Simulation summary

CsGeSbI6 in P312 (at 4 GPa) was studied in optB88-vdW, where its calculated band gap equals 1.93 eV.
Within HSE06+D3, InSe in C2/m, no. 12 is found to have a calculated band gap of 1.89 eV. As measured, InSe (γ, R3m) has a band gap of 1.25 eV (single crystal, 298 K, PL peak energy, exfoliated multilayer flake about 20 nm thick, photoluminescence).
BiCl6Cs2Li in Fm-3m, no. 225 was studied in GW (G₀W₀@HSE06), where its calculated band gap equals 5.95 eV.
Within HSE06, CaMgTl2BrCl5 in P1 (at 4 GPa) is found to have a calculated band gap of 4.41 eV.
Within HSE06, As2GaIn2N in Imm2, no. 44 is found to have a calculated band gap of 0.00 eV.
LaSe2 in P21/c, no. 14 was studied in r²SCANh, where its calculated band gap equals 0.94 eV. As measured, LaSe2 (P21/c) has a band gap of 1.06 eV (film, optical transmission).
Within HSE06, AlBi2O6Sc in R3, no. 146 (+1.5% biaxial strain in the (0001) plane) is found to have a calculated band gap of 4.16 eV.
MoNbW8 in P-1, no. 2 (-1.5% biaxial strain in the (001) plane) was studied in HSE12s+SOC, where its calculated band gap equals 0.00 eV.